MnCaF₆ [R3̄, rhombohedral], -4.5% [0001] uniaxial strain by HISS => volume per atom 15.7 Å³/atom
Pt₂Ta [I4/mmm, tetragonal] by MACE-MPA-0 (machine-learned potential) => volume per atom 16.5 Å³/atom; vs measured: Pt2Ta (Cmcm): volume 15.90 Å³/atom (diffraction)
PtSn₂NbSe₈ [P2/m, monoclinic] by DFT-LDA (remark: doubtful: it relaxed to a cell whose proportions differ from the given one's by over 8%) => volume per atom 23.0 Å³/atom
B₄P₂AsSb [Amm2, orthorhombic], 7.5 GPa by PET-OMat-S (machine-learned potential) => volume per atom 13.1 Å³/atom
SbS2 [C2/m] by rVV10 => volume per atom 26.0 Å³/atom
PdBaSiGe₂ [I4mm, tetragonal] by r2SCAN+SOC => volume per atom 21.1 Å³/atom
CSi2 [Imm2] by GGA-PBEsol => volume per atom 12.8 Å³/atom
LaBr₂Cl [Cmcm, orthorhombic] by r²SCAN => volume per atom 31.2 Å³/atom